Task: estimate the rVV10 result for Sc2H2ClBr3 [No. 156].
Answer: formation energy -1.60 eV atom⁻¹

Task: estimate the optB86b-vdW result for MoZrS4 [No. 8].
Answer: formation energy -1.19 eV atom⁻¹

Task: estimate the r2SCAN+SOC result for SnHgCu2SeSTe2 [No. 1] (remark: doubtful: it includes the strain energy of another functional's geometry).
Answer: formation energy -0.27 eV atom⁻¹

Task: estimate the LDA result for AuNb2C [No. 166].
Answer: density of states N(E) averaged over approximately E_F ± 0.2 eV 0.488 states/eV per atom and average v_F 4.838 10⁵ m/s

Q: What does HSE give for In2YRbI6 [No. 146]?
A: The theoretical smallest direct gap is 3.226 eV.

Task: estimate the LDA result for ZnCu6Mo [No. 123] (remark: doubtful: it includes the strain energy of another functional's geometry).
Answer: formation energy 0.20 eV atom⁻¹

Q: What does LDA give for Ir6Hf3InMg2 [No. 71] (remark: doubtful: it includes the strain energy of another functional's geometry)?
A: The formation energy is -0.77 eV atom⁻¹.

Task: estimate the r²SCAN result for ZnIrHfMg [No. 216].
Answer: formation energy -0.54 eV atom⁻¹

Task: estimate the mBEEF result for Mn2CSb [P63/mmc].
Answer: volume per atom 13.3 Å³/atom

Q: What does OFR2 give for Mo2VRh [P4/mmm] (on the lattice of Ta2VRh)?
A: The theoretical band gap is 0.00 eV.

Task: estimate the PET-OMat-S (machine-learned potential) result for Zr2CS [No. 160].
Answer: isotropic shear modulus μ (Hill approximation) 112.9 GPa, Young's modulus (Voigt–Reuss–Hill average) 275.1 GPa, second-order elastic constant C11 299.0 GPa, second-order elastic constant C12 78.88 GPa, second-order elastic constant C13 107.7 GPa and second-order elastic constant C33 279.8 GPa

Task: estimate the GGA-PBEsol result for CoTaGe [No. 186].
Answer: volume per atom 14.1 Å³/atom

Q: What does GGA-PBEsol give for Sn2AsPS6 [No. 146]?
A: The hole effective mass (harmonic mean over directions) is 0.740 m₀.

Q: What does BLYP give for AlZnTa [No. 129]?
A: The density of states N(E) averaged over approximately E_F ± 0.2 eV is 0.478 states/eV per atom.

Q: What does r²SCAN give for GaPt2Zr2Sb [No. 122] (under uniaxial strain of +1.6% in the [110] direction)?
A: The strain energy per atom is 2.899 meV atom⁻¹ and the uniaxial tensile stress (negative in compression) is 2.810 GPa.

Q: What does MACE-MPA-0 (machine-learned potential) give for PtPd3Sr4As4 [No. 5]?
A: The volume per atom is 24.0 Å³/atom.

Task: estimate the GGA-PBEsol result for B19 CdAu [Pmma] (on the lattice of ZrAu).
Answer: theoretical band gap 0.00 eV

Task: estimate the r2SCAN+D3(BJ) result for Na2TeI6 [No. 162] (in the unit cell of Ag2TeI6).
Answer: lowest optical phonon frequency at Γ (imaginary shown as negative) 27.08 cm⁻¹

Q: What does GGA-PBEsol give for Zn2CaSSe2 [No. 119]?
A: The volume per atom is 24.5 Å³/atom.

Task: estimate the r²SCAN result for PbCdSeTe [No. 156] (remark: doubtful: it includes the strain energy of another functional's geometry).
Answer: formation energy -0.41 eV atom⁻¹

Task: estimate the HSE12s result for PdNaCsH2 [No. 107] ((001) in-plane biaxial strain of +1.5%, no out-of-plane cell relaxation).
Answer: theoretical smallest direct gap 1.618 eV

Q: What does SevenNet-0 (machine-learned potential) give for ordered YInSe0.5S2.5 [No. 1]?
A: The isotropic shear modulus μ (Hill approximation) is 16.87 GPa, the Young's modulus (Voigt–Reuss–Hill average) is 46.64 GPa, the maximum zone-centre vibrational frequency of the computational cell is 296.0 cm⁻¹, the enthalpy of mixing ΔH_mix from the R3c end members YInSe3 and YInS3 is 4.044 meV atom⁻¹, the isotropic Poisson ratio (VRH) is 0.382 and the polycrystalline longitudinal sound velocity is 4.540 km/s.

Task: estimate the HSE result for wurtzite BeS [P63mc] (at 16 GPa).
Answer: theoretical smallest direct gap 6.310 eV

Q: What does r²SCAN give for PdBaO3 [No. 186]?
A: The static dielectric constant κ is 15.0.

In experiments on unstrained Ca3SnO (Pm-3m), the volume is 22.59 Å³/atom (diffraction).
Q: What does GAM give for antiperovskite Ca3SnO [Pm-3m] (-3% uniaxial strain along [111])?
A: The volume per atom is 23.0 Å³/atom.

In the lab, unstrained SnCuNi2 (Fm-3m) shows a volume of 13.05 Å³/atom (diffraction).
Q: What does GGA-PBEsol give for SnCuNi2 [No. 139] (biaxial ε_∥ = +1%, (001) plane)?
A: The volume per atom is 12.8 Å³/atom.

Q: What does rev-vdW-DF2 give for Al2Sc6CN [No. 225] (under uniaxial strain of -1.2% in the [111] direction)?
A: The density of states N(E) averaged over approximately E_F ± 0.2 eV is 0.336 states/eV per atom.

Task: estimate the MACE-MPA-0 (machine-learned potential) result for FeCoScGe2 [No. 119] (biaxial ε_∥ = -1.5%, (001) plane).
Answer: strain energy per atom 2.348 meV atom⁻¹ and average in-plane stress (tensile positive) -1.746 GPa

Q: What does BLYP give for Bi2SrO6 [No. 162] (remark: doubtful)?
A: The static dielectric constant κ is 12.2.

Q: What does GGA-PBEsol give for ordered Si0.5Ge0.125Sn0.375 [No. 3] (+2.4% strain along [001], no Poisson relaxation)?
A: The density of states N(E) averaged over approximately E_F ± 0.2 eV is 0.044 states/eV per atom, the strain energy per atom is 4.555 meV atom⁻¹ and the uniaxial tensile stress (negative in compression) is 2.386 GPa.

Task: estimate the r²SCAN result for HgCd5SSe5 [No. 146].
Answer: hole effective mass (harmonic mean over directions) 0.237 m₀

Q: What does HSE give for Hf2InN [P63/mmc] (remark: doubtful: it includes the strain energy of another functional's geometry)?
A: The formation energy is -1.08 eV atom⁻¹.